Cs$_2$YIO$_6$ (Fm$\bar{3}$m); DFT (PBE); theoretical band gap 1.6 eV
InGaBr2 (Pmma); r2SCAN+rVV10; density 4.95 g/cc; signed distance to the hull of all other phases (positive above) 79 meV atom⁻¹; cohesive energy 2.78 eV atom⁻¹
ScHSe$_2$ (Cmc2$_1$); r2SCAN+D4; density 3.70 g/cc; signed distance to the hull of all other phases (positive above) 29 meV atom⁻¹
LiPd$_2$Al (Fm$\bar{3}$m); DFT (r2SCAN); density 7.66 g/cc; cohesive energy 4.15 eV atom⁻¹; N(E$_F$) 0.42 per eV per atom
P$_2$O$_3$ (I2$_1$3); DFT (PBE); density 1.42 g/cc; cohesive energy 4.78 eV atom⁻¹; vs lab value: P4O6 (P21/m): density = 2.135 g/cm³ (294 K, dilatometry), cohesive energy = 4393.7 kJ/mol (enthalpy of atomisation at 298 K)
LuCuGaO$_4$ (R3m); DFT (r2SCAN); density 7.46 g/cc; signed distance to the hull of all other phases (positive above) 94 meV atom⁻¹; cohesive energy 5.47 eV atom⁻¹; N(E$_F$) 0.06 per eV per atom
PtZnGa (P42/mmc); DFT (r2SCAN); heat of formation -0.5 eV atom⁻¹
PbCl$_4$ (P$\bar{6}$m2); DFT (PBE); cell volume per atom 37 Å³ per atom; vs lab value: PbCl4 (C2/c): volume = 30.40 Å³/atom (150 K, diffraction)
RaVF$_6$ (R$\bar{3}$m); r2SCAN+U; cell volume per atom 15 Å³ per atom
pyroxene-type FeGeO$_3$; r2SCAN+U; density 5.11 g/cc; signed distance to the hull of all other phases (positive above) 8 meV atom⁻¹
LiNi3C (Pm-3m); DFT (PBE); largest local moment 0.17 μ_B; magnetic polarization J 0.13 T; magnitude of the spin polarization at the Fermi level 53 %; energy change from FM to the most stable non-FM ordering 3.4 meV per magnetic atom
Li$_3$Fe$_6$Ge$_4$ (P6/mmm); DFT (r2SCAN); net magnetic moment μ 0.0 Bohr magnetons per atom
Lu$_5$Mg$_4$Ir (P4/mcc); a learned potential, which relaxed it where DFT didn't; MLIP-optimized volume 25.96 Å³ per atom; ML-potential formation energy at its own relaxed geometry -0.153 eV atom⁻¹; distance to the convex hull for the structure optimised solely with a machine-learnt potential 121 meV atom⁻¹
WMo$_2$Rh$_6$Zn (Amm2); DFT (r2SCAN); density 12.39 g/cc; cohesive energy 5.54 eV atom⁻¹; N(E$_F$) 0.78 per eV per atom
body-centered cubic V, nonmagnetic calculation; DFT (r2SCAN); density 6.38 g/cc; cohesive energy 4.67 eV atom⁻¹; N(E$_F$) 1.67 per eV per atom; vs lab value: V (bcc, Im-3m): density = 6.09 g/cm³ (293 K), cohesive energy = 5.2 eV per atom (enthalpy of atomization)
MnP-type RuAs; DFT (r2SCAN); largest local moment 0.32 μ_B; magnetic polarization J 0.00 T; magnitude of the spin polarization at the Fermi level 0.0 %; energy change from FM to the most stable non-FM ordering -13 meV per magnetic atom
MoFeMn2O6 (R3, rhombohedral); r2SCAN+U; cell volume per atom 11 Å³ per atom
Ba2CuO2I2 (C2/m); r2SCAN+rVV10; heat of formation -1.9 eV atom⁻¹
HfNi$_3$B$_2$ (P6/mmm); DFT (r2SCAN); theoretical band gap 0.0 eV
Ca$_7$Mg (Im$\bar{3}$m); DFT (r2SCAN); density 1.58 g/cc; signed distance to the hull of all other phases (positive above) 52 meV atom⁻¹; cohesive energy 2.01 eV atom⁻¹; N(E$_F$) 1.12 per eV per atom
KCdCl$_3$ (Pnma); r2SCAN+rVV10; cell volume per atom 25 Å³ per atom
LiSrSb (Pnma); DFT (r2SCAN); density 4.35 g/cc; cohesive energy 3.11 eV atom⁻¹
GaO (P2$_1$/m); DFT (r2SCAN); theoretical band gap 0.0 eV
ZrTi$_2$Si$_2$ (I4/mmm); DFT (r2SCAN); density 4.83 g/cc; cohesive energy 5.58 eV atom⁻¹; N(E$_F$) 0.62 per eV per atom
Pb2MgTeO6 (R3); hybrid DFT (HSE06); theoretical minimum direct band gap 4.36 eV
MgV3O4 (Pmmm); r2SCAN+U; cell volume per atom 10 Å³ per atom
behierite (TaBO$_4$); DFT (r2SCAN); density 8.00 g/cc; signed distance to the hull of all other phases (positive above) -64 meV atom⁻¹; cohesive energy 7.14 eV atom⁻¹; vs lab value: density = 7.86 g/cm³ (behierite)
HfWOs (P4mm); DFT (r2SCAN); net magnetic moment μ 0.0 Bohr magnetons per atom
NiMn$_2$Cl$_6$ (P2/m); r2SCAN+U; theoretical band gap 2.2 eV
ZrTaAsS (P3m1); DFT (PBE); density 8.89 g/cc; signed distance to the hull of all other phases (positive above) 64 meV atom⁻¹; cohesive energy 6.13 eV atom⁻¹; N(E$_F$) 0.11 per eV per atom
Hf$_8$Pd$_{11}$ (P4mm); DFT (r2SCAN); heat of formation -0.7 eV atom⁻¹
Fe$_3$MoN$_4$ (Pm$\bar{3}$m); DFT (r2SCAN); theoretical band gap 0.0 eV